TaF5 [P4/n], on the lattice of VF5; r2SCAN+D3(BJ); mean distance to the nearest neighbour: 1.875 Å; mean distance from the Ta site to its 5 nearest neighbours: 1.875 Å
VFeCoAg [Pmmm]; PBEsol (remark: doubtful); volume: 12.4 Å³/atom
TiZn2Al5 [C2/m], +1% biaxial strain in the (010) plane; HSEsol; computed band gap: 0.00 eV
CrGaB2O6 [R-3], +1.5% uniaxial strain along [0001]; PBEsol; mean transverse strain: -0.305 %
CO2 [Cmce]; rVV10; computed smallest direct gap: 6.767 eV
TaNb2WS8 [Imm2]; rev-vdW-DF2; volume: 18.6 Å³/atom
ZnSc2GeO6 [P-3m1]; SevenNet-l3i5+D3(BJ) (machine-learned potential); formation energy: -2.26 eV/atom
CuBS2 [I-42d], +1.6% biaxial strain in the (100) plane; HSE06; lattice constant c: 9.091 Å; density: 4.004 g/cm³; mean distance to the nearest neighbour: 2.034 Å; shortest distance from S to its first shell of neighbours: 1.943 Å; longest distance from S to its first shell of neighbours: 1.954 Å; strain normal to the (100) plane: -1.504 %; vs measured: unstrained CuBS2 (I-42d): a = 5.044, c = 8.947 Å (powder X-ray diffraction)
Sc4Se3Te3 [R-3m], +1.5% biaxial strain in the (0001) plane, other dimensions held; rev-vdW-DF2; hole mass (harmonic mean over directions): 0.294 m_e; energy relative to the unstrained cell: 3.652 meV/atom; mean in-plane stress, positive in tension: 1.508 GPa
Co3Pt2Cu [C2/m], -2.25% biaxial strain in the (001) plane; r²SCAN; computed band gap: 0.00 eV
C4H3BrN2 [P21/c], at 1 GPa; DD-r2SCANH; computed smallest direct gap: 5.829 eV
InPSTe2 [Imm2], at 0.5 GPa; LDA (remark: doubtful); density of states within about 0.2 eV of the Fermi level: 0.381 states/eV per atom